Simulation summary

Crystal & Space group & System & Theory & Remark & Result & measured \\
\hline
NdSH & P4/nmm & - & GGA-PBEsol & - & crystal density 6.267 g/cc; average distance from each atom to its closest neighbor 2.490 angstrom; lattice parameter a 3.920 angstrom; unit cell dimension c 6.114 angstrom; avg. NN distance at the H site (12 neighbors) 2.632 angstrom & - \\
Sn5S2Se2Te & R3m & -0.8% biaxial strain in the (10-10) plane & HSE & doubtful: the cells may differ in a second way, such as a distortion that only some of them made, so their differences needn't come from the stated change & crystal density 5.689 g/cc; average distance from each atom to its closest neighbor 2.830 angstrom; min. S–1NN distance 2.752 angstrom; distance from sulfur to the furthest atom in its first coordination sphere 3.203 angstrom; ε$_{zz}$ (z normal to the (10$\bar{1}$0) plane) 2.276 % & - \\
intermetallic WIr$_{3}$Co$_{2}$ & C2/m, #12 & -1.5% strain applied along the [001] axis & MACE-MPA-0 (machine-learned potential) & - & strain-induced change in total energy 2.491 meV atom⁻¹; σ (uniaxial, tension positive) -3.801 GPa & - \\
manganese iridium rhodium selenide Mn$_{3}$IrRhSe$_{8}$ & Cm, #8 & under 1 GPa & vdW-DF & not the ground state & mean density of states in a window of roughly ±0.4 eV centred on E$_{F}$ 0.397 states/eV per atom; spin polarization around the Fermi energy 12.83 %; largest atomic spin magnetic moment 4.105 Bohr magnetons & - \\
Al$_{2}$CuCoRu$_{2}$Ti$_{2}$ & P$\bar{4}$m2, #115 & P$\bar{4}$m2-ordered, unlike-pair fraction 67% & BLYP & doubtful: it includes the strain energy of another functional's geometry & energy relative to the P$\bar{4}$m2 ordering with 100% unlike pairs -20.27 meV atom⁻¹ & - \\
intermetallic Fe$_{3}$Ir$_{2}$PdNi$_{6}$ & Pmm2, #25 & (001) in-plane biaxial strain of -2.4% & HSE & - & mean density of states in a window of roughly ±0.4 eV centred on E$_{F}$ 0.266 states/eV per atom; spin polarization around the Fermi energy 8.21 %; largest atomic spin magnetic moment 3.547 Bohr magnetons & - \\
cesium sodium arsenide CsNa$_{2}$As & R3m, #160 & - & GGA-PBEsol & - & lowest zone-center optical phonon frequency (negative if imaginary) 42.51 cm-1 & - \\
intermetallic ScAgAlSn & Pmmm, #47 & - & OFR2 & - & average volume per atom 19.0 A^3/atom & - \\
SbTeBr & P3m1 & - & r2SCAN+D3(BJ) & - & average volume per atom 33.2 A^3/atom & - \\
C$_{2}$H$_{8}$MgN$_{2}$O$_{4}$S$_{2}$ & P2$_{1}$/c, #14 & under 2 GPa & rVV10 & - & average volume per atom 10.9 A^3/atom & C2H8MgN2O4S2 (P21/c) at ambient pressure: volume 12.83 Å³/atom (diffraction) \\
potassium lithium tin iodide KLiSn$_{4}$I$_{10}$ & I422, #97 & - & r²SCAN & - & lattice parameter a 8.845 angstrom; unit cell dimension c 15.84 angstrom; crystal density 4.797 g/cc; average distance from each atom to its closest neighbor 3.084 angstrom & - \\
intermetallic RhIn & C2/m, #12 & - & mBEEF & - & mean density of states in a window of roughly ±0.2 eV centred on E$_{F}$ 0.521 states/eV per atom; mean magnitude of the group velocity on the Fermi surface 5.310 10⁵ m/s & - \\
intermetallic Mn$_{2}$Fe$_{3}$Pt$_{2}$Ni & Pmm2, #25 & under 6 GPa & r²SCAN & not the ground state & average volume per atom 13.1 A^3/atom & - \\
BaCaMg4Bi4 & Cmmm & - & LAK & - & mean density of states in a window of roughly ±0.2 eV centred on E$_{F}$ 0.032 states/eV per atom & - \\
NiAgCu6 & Pmm2 & - & r2SCAN+SOC & - & mean density of states in a window of roughly ±0.2 eV centred on E$_{F}$ 0.382 states/eV per atom & - \\
C14H12O8S4 & P-1 & - & PET-OMat-S+D3(BJ) (machine-learned potential) & - & average volume per atom 11.2 A^3/atom & volume 11.43 Å³/atom (100 K, diffraction) \\
CuAu-ordered InCuS$_{2}$ & P$\bar{4}$m2, #115 & +1.6% biaxial strain parallel to (001), zero out-of-plane strain & r2SCAN+D3(BJ) & - & computed smallest direct gap 0.264 eV & unstrained InCuS2 (chalcopyrite, I-42d): band gap 1.55 eV (direct) \\
Hg$_{2}$Zn$_{3}$S$_{4}$Te & Imm2, #44 & (001) in-plane biaxial strain of -0.8% & GGA-PBEsol & - & mean density of states in a window of roughly ±0.2 eV centred on E$_{F}$ 0.037 states/eV per atom; strain-induced change in total energy 0.680 meV atom⁻¹; average of the two in-plane principal stresses (tension taken as positive) -0.522 GPa & - \\
MgLi2SiS4 & I-42m & - & HSE & - & computed smallest direct gap 4.568 eV; harmonic average of the effective mass of holes over crystal directions 1.362 m_e & - \\
Pd6AuAg & P4/mmm & - & PET-MAD-S 1.6 (machine-learned potential) & - & formation energy from the elements -0.02 eV per atom & - \\
beta-V2O5 & P21/m & +2% uniaxial strain along [010] & r2SCAN+D3(BJ) & - & average volume per atom 11.2 A^3/atom & unstrained V2O5 (Pmmn): volume 12.80 Å³/atom (292 K, diffraction) \\
cadmium chloride CdCl$_{2}$ & - & ultrathin sheet & GGA-PBEsol & - & formation energy from the elements -1.15 eV per atom & - \\
monoclinic NaHO & - & - & GGA-PBEsol & doubtful & Voigt-Reuss-Hill Poisson ratio ν$_{VRH}$ 0.262; polycrystalline shear wave velocity 2.791 km s⁻¹ & - \\
intermetallic GdYIn$_{2}$Al$_{4}$ & P4/mmm, #123 & - & HSE12s & - & elastic stiffness coefficient c$_{13}$ 34.83 GPa; elastic stiffness coefficient c$_{33}$ 143.4 GPa; elastic stiffness coefficient c$_{44}$ 52.92 GPa; largest atomic spin magnetic moment 7.172 Bohr magnetons; Voigt-Reuss-Hill Poisson ratio ν$_{VRH}$ 0.197; polycrystalline longitudinal sound velocity 4.967 km s⁻¹ & - \\
intermetallic CrSn$_{2}$ & P6$_{2}$22, #180 & (0001) in-plane biaxial strain of -0.75% & r²SCAN & - & net magnetic moment μ 1.29 μB/atom & - \\
intermetallic Fe$_{2}$Al & P$\bar{3}$m1, #164 & - & HSE & - & mean density of states in a window of roughly ±0.2 eV centred on E$_{F}$ 0.269 states/eV per atom; spin polarization around the Fermi energy -2.78 %; largest atomic spin magnetic moment 2.876 Bohr magnetons & - \\
cesium manganese fluoride Cs$_{2}$MnF$_{4}$ & I4/mmm, #139 & - & HSEsol & - & computed band gap 5.01 eV & - \\
BaAg2 & Cmmm & - & MACE-MPA-0 (machine-learned potential) & - & average volume per atom 30.9 A^3/atom & BaAg2 (Imma): volume 27.99 Å³/atom (293 K, diffraction) \\
cesium chromium selenide CsCrSe$_{2}$ & R$\bar{3}$m, #166 & - & OFR2 & - & effective mass of electrons 0.42 m_e & - \\
Ni2TaHg & P4/mmm & - & MS2 & - & mean density of states in a window of roughly ±0.2 eV centred on E$_{F}$ 0.428 states/eV per atom; mean magnitude of the group velocity on the Fermi surface 4.265 10⁵ m/s & - \\
HfTi2S6 & P-31m & - & DFT-LDA & doubtful: the gap is so narrow that the bands may be crossed or inverted & computed band gap 0.14 eV & - \\
intermetallic RhCu$_{7}$ & Fm$\bar{3}$m, #225 & - & GFN1-xTB (tight binding) & - & average volume per atom 13.8 A^3/atom & - \\